Simulation summary

Calculations on ilmenite ZnSnO₃ (+3.6% strain along [0001], no Poisson relaxation) with r2SCAN+rVV10 yield a theoretical smallest direct gap of 2.146 eV. Experimentally, unstrained ZnSnO3 (R-3) has a band gap of 3.7 eV (powder, optical absorption). Calculations on Al7As4Sb3 in R3m with DFT (LDA) yield a theoretical smallest direct gap of 0.462 eV. Calculations on rocksalt BaTe (external pressure of 0.5 GPa) with GW (G0W0 from PBE) yield a theoretical smallest direct gap of 2.821 eV. With DFT (LDA), we obtain for 2H-WSe2 in P63/mmc (-2% uniaxial strain along [0001]) a theoretical smallest direct gap of 1.568 eV. Experimentally, unstrained WSe2 (P63/mmc) has a smallest direct gap of 1.62 eV (spectroscopic ellipsometry).